How well do first-principles methods describe sidorenkite (Na3Mn(CO3)(PO4))?

### Density
| source | value | notes |
|---|---|---|
| r2SCAN+U+rVV10 | 3.05 g/cm³ | calculated |
| r2SCAN+U | 3 g/cm³ | calculated |
| GGA-PBEsol | 2.974 g/cm³ | calculated |
| expt. | 2.9 g/cm³ | sidorenkite |

### Volume
| source | value | notes |
|---|---|---|
| r²SCAN | 11.75 Å³/atom | calculated |
| r2SCAN+U | 11.87 Å³/atom | calculated |
| MACE-MPA-0 (machine-learned potential) | 12.56 Å³/atom | calculated |
| GGA-PBEsol | 11.98 Å³/atom | calculated |
| r2SCAN+U+rVV10 | 11.69 Å³/atom | calculated |
| PET-OMat-S (machine-learned potential) | 12.49 Å³/atom | calculated |
| expt. | 12.04 Å³/atom | diffraction |